DFT results

Task: estimate the r²SCAN+rVV10 result for MgNi (space group Pm-3m, No. 221).
Answer: density of states within about 0.4 eV of the Fermi level 0.450 states/eV per atom

Q: What does DFT-PBE give for a (010)-oriented surface of PdSeS (space group P2$_{1}$/c, No. 14) (thickness t = 11.5 Å)?
A: The work function is 4.72 eV.

Q: What does HSE06@PBE give for MoWS$_{4}$ (space group Pmmn, No. 59)?
A: The theoretical smallest direct gap is 1.925 eV.
Experimentally, MoWS4 (alloy, P63/mmc) has a smallest direct gap of 1.92 eV (80 K, reflectance).

Q: What does DFT (LDA) give for a neutral Cl vacancy (V$_\text{Cl}$) (next to 2 Br, 4 Cl, 4 Cs and 4 Rb) in Rb$_{2}$Cs$_{2}$Cl$_{3}$Br (space group Pmm2, No. 25) (+0.8% biaxial strain in the (100) plane ({110} in the parent tetragonal cell), 32-atom supercell)?
A: The theoretical widest gap near the Fermi level is 3.810 eV and the theoretical gap between filled and empty levels is 0.000 eV.